First-principles data

Calculations on CoIr<sub>2</sub> (space group C2/m, no. 12) with DFT-r2SCAN yield an atomic volume of 13.2 Å^3/atom.
Calculations on C<sub>5</sub>H<sub>6</sub>NO<sub>3</sub>P (space group Pna2<sub>1</sub>, no. 33) with r²SCAN+rVV10 yield an atomic volume of 9.5 Å^3/atom. As measured, it has a volume of 10.07 Å³/atom (295 K, diffraction).
Calculations on K<sub>2</sub>Pd<sub>3</sub>Tl (space group R-3m, no. 166) with DFT-r2SCAN yield an atomic volume of 22.1 Å^3/atom.
Calculations on LaAgZnIn (space group F-43m, no. 216) with DFT-r2SCAN yield an atomic volume of 22.6 Å^3/atom.